First-principles data

Q: What does HISS give for tetragonal PtRh3 (P4/mmm, tetragonal)?
A: The volume is 13.8 Å³/atom.

Q: What does HSE06 give for cubic CdRh2 (Fd-3m, cubic)?
A: The volume is 16.1 Å³/atom.

Q: What does LDA give for cubic SeZn?
A: The volume is 21.4 Å³/atom.
In the lab, SeZn (F-43m) shows a volume of 22.55 Å³/atom (diffraction).

Q: What does r2SCAN give for hexagonal B6Hf2Zr (P6/mmm, hexagonal)?
A: The density is 9.448 g/cm³, the mean distance to the nearest neighbour is 2.044 Å, the lattice constant a is 5.448 Å, the lattice constant c is 3.508 Å and the mean distance from the Zr site to its 12 nearest neighbours is 2.529 Å.